DFT results

crystal, symmetry, system, experiment, theory, V/N [Å³ per atom]
Mg2STe, #156, under biaxial strain of +2.25% in the (0001) plane, -, r2SCAN meta-GGA, 28.4
Ni3Zn3Al, R-3m, -, -, r2SCAN+rVV10, 12.8
MoSnO4, #198, -, -, GGA-PBEsol, 16.0
HfRu2B2, #139, -, -, DFT-LDA, 11.6
Ag5Al, #123, under uniaxial strain of +1.5% in the [100] direction, -, PET-OMAD-S (machine-learned potential), 16.4
L12 TiPd3, Pm-3m, -1.5% biaxial strain in the (111) plane, unstrained TiPd3 (Pm-3m): volume = 13.94 Å³/atom (diffraction), r2SCAN meta-GGA, 14.5
Sc2TeS, P63/mmc, -3.6% biaxial strain in the (0001) plane, -, MACE-MPA-0 (machine-learned potential), 20.3
InSc3O6, #148, -, -, AM05, 12.7
V3Mo2, #139, -, -, PET-OMAD-S (machine-learned potential), 13.8
L12 VIr3, -, under uniaxial strain of +1.5% in the [001] direction, unstrained VIr3 (Pm-3m): volume = 13.83 Å³/atom (diffraction), SevenNet-l3i5 (machine-learned potential), 14.2
SrNiCuZn, #160, -, -, r2SCAN meta-GGA, 19.9
Ta2Nb4MoW5, #8, -, -, r2SCAN meta-GGA, 16.7
MnP-type PtGe, -, under biaxial strain of -0.75% in the (100) plane, unstrained PtGe (Pnma): volume = 16.14 Å³/atom (diffraction), SevenNet-0 (machine-learned potential), 16.8
Ca2Ni3As, #166, -, -, r2SCAN+rVV10, 15.6
YAu, #194, -, YAu (Pm-3m): volume = 22.54 Å³/atom (diffraction), HSE06 hybrid DFT, 26.2
CdMgPtSb, #216, -, -, r2SCAN+SOC, 19.7